When InY2N3 (space group P-3m1) (at 15 GPa) is calculated with PBE+D3(BJ)-ATM, the static dielectric constant ε0 is 33.3.
When HfZrO4 (space group C2/m) (on the lattice of HfTiO4) is calculated with LAK, the hole conductivity effective mass (directional harmonic mean) is 4.198 m₀.
When Mg5SeTe4 (space group R3m) is calculated with PBE+D3, the effective mass of electrons is 0.21 m₀.
When MgZn2O3 (space group P3m1) (at 12 GPa) is calculated with PBEsol, the lattice parameter a is 3.154 Å, the lattice parameter c is 7.662 Å, the theoretical density is 5.109 g cm⁻³, the average distance from each atom to its closest neighbor is 1.922 Å, the minimum first-shell distance around Mg is 1.914 Å and the longest Mg bond length in the first coordination shell is 1.923 Å.
We ran r²SCAN on NbTa2N3 (space group P-62m) and found that its mean atomic volume is 11.5 Å3/atom.
When PdAg4 (space group Ccce) is calculated with PBE, the theoretical density is 9.214 g cm⁻³, the average distance from each atom to its closest neighbor is 2.713 Å, the lattice parameter a is 5.563 Å, the lattice parameter b is 12.60 Å, the lattice parameter c is 5.533 Å and the average Pd-site bond length (4 nearest neighbors) is 2.713 Å.
When Al is calculated with LDA, the elastic stiffness constant C44 is 38.00 GPa, the VRH Poisson's ratio is 0.310, the longitudinal wave speed cL in a polycrystal is 6.788 km/s, the S-wave velocity of the polycrystalline material is 3.562 km/s and the Debye temperature derived from elastic moduli is 474.3 K. Measurements on Al (Fm-3m) find a C44 of 28.3 GPa (at room temperature, on a single crystal), a Poisson's ratio of 0.34, a longitudinal speed of sound of 6300 m/s, or 6.3 km/s (293 K), a transverse speed of sound of 3.13 km/s and a Debye temperature of 390 K (fcc, 298 K).
When cubic AlLaO3 (-2% biaxial strain in the (111) plane) is calculated with PET-OMAD-S (machine-learned potential), the mean atomic volume is 10.6 Å3/atom. When unstrained AlLaO3 (Pm-3m) is measured, the volume is 11.11 Å³/atom (diffraction).
We ran PET-MAD-S 1.6 (machine-learned potential) on Pb4Ge3Sn (space group R3m) and found that its ΔEf is 0.20 eV atom⁻¹.
We ran PET-OMat-S (machine-learned potential) on NiIrCo (space group P3m1) (+3% shear strain between [0001] and [11-20]) and found that its strain energy is 3.421 meV atom⁻¹ and its tangential stress is 2.944 GPa.
When SnHgCaSe3 (space group P-6) (on the lattice of CaHgGeSe3) is calculated with LDA (remark: doubtful: the gap is so narrow that the bands may be inverted), the hole conductivity effective mass (directional harmonic mean) is 0.650 m₀.
We ran PBEsol on Mn2Co2N (space group P4/mmm) (+2% biaxial strain in the (110) plane) and found that its mean atomic volume is 10.4 Å3/atom.
When AlGa4N5 (space group I-4m2) is calculated with PBE (remark: without LO-TO splitting), the top zone-centre optical mode is 741 cm^-1.
When ilmenite TiMgO3 is calculated with rev-vdW-DF2, the lowest optical phonon frequency at Γ (imaginary shown as negative) is 234.6 cm^-1.
We ran SCAN on guanajuatite (Bi2Se3) (remark: doubtful) and found that its hole conductivity effective mass (directional harmonic mean) is 0.653 m₀. In the lab, Bi2Se3 (R-3m) shows a hole mass of 0.12 m_e.
When Ti4S7Se (space group R3m) is calculated with PET-OMAD-S (machine-learned potential) (remark: without LO-TO splitting), the top zone-centre optical mode is 364 cm^-1.
When GaIn3TeSe3 (space group P3m1) (+1% uniaxial strain along [0001]) is calculated with HSE06@PBE, the theoretical direct band gap is 1.001 eV.
When BaSrHf2O6 (space group P4/mmm) is calculated with HSE06@PBE, the theoretical band gap is 5.47 eV.
When MgZn3S4 (space group Pm) is calculated with LAK, the effective mass of electrons is 0.24 m₀.
When Zn2VLa (space group P4/mmm) (on the lattice of LaMnZn2) is calculated with RPBE, the theoretical band gap is 0.00 eV.
We ran WC on InHgPt (space group P3m1) (-3.6% biaxial strain in the (0001) plane) and found that its electronic density of states near the Fermi level (within about 0.2 eV) is 0.415 states/eV per atom.
We ran PBEsol on GeSi2C2 (space group R3m) and found that its mean atomic volume is 12.4 Å3/atom.
We ran WC on RuBiO3 (space group R3c) (+1.5% uniaxial strain along [0001], other dimensions held) and found that its electronic density of states near the Fermi level (within about 0.2 eV) is 0.726 states/eV per atom.
We ran PBEsol on SnNiTi (space group F-43m) (on the lattice of HfNiSn) and found that its lowest optical phonon frequency at Γ (imaginary shown as negative) is 194.6 cm^-1.
We ran PBEsol on NbTaLi2O6 (space group R3) (at 6 GPa) (remark: without LO-TO splitting) and found that its top zone-centre optical mode is 910 cm^-1.
We ran PBEsol on AlCuTi (space group P3m1) and found that its ΔEf is -0.07 eV atom⁻¹.
When Al2CoNiRu (space group I4mm) is calculated with MACE-MPA-0 (machine-learned potential), the mean atomic volume is 12.8 Å3/atom.
We ran MACE-MPA-0 (machine-learned potential) on Hf2ScCsO6 (space group P4/mmm) and found that its ΔEf is -3.03 eV atom⁻¹.
We ran PBEsol on MnSrSbF (space group P4/nmm) and found that its lattice parameter a is 4.209 Å, its lattice parameter c is 9.366 Å, its theoretical density is 5.671 g cm⁻³, its average distance from each atom to its closest neighbor is 2.572 Å, its minimum first-shell distance around Mn is 2.655 Å and its longest Mn bond length in the first coordination shell is 2.976 Å.
When Ni2CoRuSi8 (space group P2/m) (-2% biaxial strain in the (001) plane) is calculated with PET-OMat-S (machine-learned potential), the strain energy is 4.992 meV atom⁻¹ and the mean in-plane normal stress in the tension-positive convention is -2.702 GPa.
We ran HSE06@PBE on MgGeO3 (space group R32) (-0.8% biaxial strain in the (11-20) plane) and found that its theoretical band gap is 4.99 eV. Experimentally, unstrained MgGeO3 (Pbca) has an optical gap of 5.68 eV (polycrystal, 295 K, diffuse reflectance).
When orthorhombic Sr2Si (space group Pnma) is calculated with PET-MAD-S 1.6 (machine-learned potential), the mean atomic volume is 33.3 Å3/atom. In experiments on it, the volume is 33.35 Å³/atom (diffraction).